DFT results

AgCuHgI4 in P222, +2% biaxial strain in the (001) plane | PBE | volume per atom 38 Å3/atom
WHfS4 in Cmmm | PBEsol | formation enthalpy -0.9 eV atom⁻¹
Ti3Co3SiGe2 in P-62m, P-62m order with 67% unlike pairs | PBE | DOS within ~0.4 eV of E_F 0.811 states/eV per atom | electron spin polarization in an energy window around E_F 4.98 % | largest atomic spin magnetic moment 0.255 Bohr magnetons | energy relative to the ordered P-6 structure -14.90 meV/atom
Bi2Hf3S3 in #189 | MACE-MPA-0 (machine-learned potential) | formation enthalpy -0.8 eV atom⁻¹
GaInTe2 in #123 | PBEsol | bulk modulus 52 GPa
Zr2SrBaO6 in #38, biaxially strained by +1.6% in the (100) plane | PBE | lattice parameter a 8.334 Å | lattice parameter b 6.041 Å | unit-cell edge length c 6.053 Å | ρ 5.487 g cm⁻³ | average nearest-neighbor distance 2.221 Å | shortest O–neighbor distance in the first coordination shell 2.066 Å
In3PAs2 in #156, -1% strain applied along the [0001] axis | PBE (remark: without LO-TO splitting) | highest phonon wavenumber at q = 0 (without LO–TO splitting) 295 cm^-1
MoHfSeTe3 in #156 | rev-vdW-DF2 | lattice parameter a 3.644 Å | unit-cell edge length c 13.70 Å | ρ 7.759 g cm⁻³ | average nearest-neighbor distance 2.742 Å | shortest Hf–neighbor distance in the first coordination shell 2.653 Å | distance from hafnium to the furthest atom in its first coordination sphere 2.889 Å
Ba3PSb in #25 | PBEsol | volume per atom 46 Å3/atom
rutile TiO2, biaxially strained by -1.5% in the (110) plane | HSE06 | calculated E_g^dir 3.478 eV; vs experiment: unstrained TiO2 (rutile, P42/mnm): smallest direct gap = 3.2 eV
Bi2FeAlO6 in R-3, +1% biaxial strain in the (0001) plane | HSE06 | largest atomic spin magnetic moment 4.216 Bohr magnetons
CoMnB2 in #31 | PBE | distance from boron to the furthest atom in its first coordination sphere 1.820 Å
Ni3LiNa2O6 in #2, biaxially strained by -1.5% in the (010) plane | RPBE | magnetization M 0.2 Bohr magnetons per atom
Ge2N2O in #36, biaxially strained by +2% in the (100) plane | PBE0 | calculated band gap 4.7 eV
PbTiBa2O6 in #38 | PBEsol | frequency of the lowest Γ-point optical mode (negative values denote imaginary frequencies) 75.84 cm^-1
HgCdSe2 in #115, biaxially strained by -3% in the (001) plane | LDA | volume per atom 28 Å3/atom
NaTlF2 in #166 | SevenNet-0+D3(BJ) (machine-learned potential) | volume per atom 16 Å3/atom
HfZrW2Mo2 in Imm2 | TPSS | DOS within ~0.2 eV of E_F 0.483 states/eV per atom
Co3Pd in P-3m1 | PBE (remark: doubtful: it includes the strain energy of another functional's geometry) | formation enthalpy 0.1 eV atom⁻¹
Al2PAs in #160 | PBE | calculated band gap 1.4 eV
BiGe2SbS5, freestanding sheet | SCAN (remark: doubtful) | electron affinity χ 4.9 eV
CoFeSb2O8 in #44 | r2SCAN | magnetization M 0.1 Bohr magnetons per atom
4H-ZnS in #186 | PBEsol | frequency of the lowest Γ-point optical mode (negative values denote imaginary frequencies) 56.89 cm^-1 | average ε_∞ 6.031 | orientationally averaged refractive index in the long-wavelength limit 2.456 | Δn (n_e − n_o) 0.012; vs experiment: ZnS (F-43m): refractive index = 2.26 (infrared ATR material); ZnS (wurtzite, P63mc): size of the birefringence = 0.004 (single crystal, at 1400 nm); ZnS (zincblende, F-43m): electronic permittivity = 5
GaCr2As in #4, +6.75% shear, axes [100] and [010] | PBEsol | DOS within ~0.2 eV of E_F 0.932 states/eV per atom | electron spin polarization in an energy window around E_F 22.66 % | largest atomic spin magnetic moment 1.276 Bohr magnetons | strain energy per atom 17.48 meV/atom | τ_shear 6.275 GPa
GaY2N3 in #139 | PBEsol | volume per atom 13 Å3/atom
TaNO in C2/m, +2.25% uniaxial strain along [010] | PET-OMAD-S+D3(BJ) (machine-learned potential) | volume per atom 13 Å3/atom; vs experiment: unstrained TaNO (C2/m): volume = 13.51 Å³/atom (diffraction)
Ti2MgO4 in #139 | SevenNet-0 (machine-learned potential) (remark: without LO-TO splitting) | highest phonon wavenumber at q = 0 (without LO–TO splitting) 846 cm^-1
Mg2SiO4 in #139, at 5 gigapascals | GW (G0W0 from PBE) | calculated E_g^dir 6.766 eV; vs experiment: Mg2SiO4 (forsterite, olivine, Pnma) at ambient pressure: band gap = 8.8 eV (approximate)
Ni2LuF8 in #121 | r2SCAN | largest atomic spin magnetic moment 2.010 Bohr magnetons
MgBrI in #156, uniaxially strained by +1.6% along [11-20], zero transverse strain | PBE+D3(BJ) (remark: without LO-TO splitting) | highest phonon wavenumber at q = 0 (without LO–TO splitting) 274 cm^-1
ZnSnTe2 in #99 | vdW-DF-cx (remark: without LO-TO splitting) | highest phonon wavenumber at q = 0 (without LO–TO splitting) 178 cm^-1
ZnMgGeSb2 in #187, at 0.5 gigapascals | r2SCAN | volume per atom 26 Å3/atom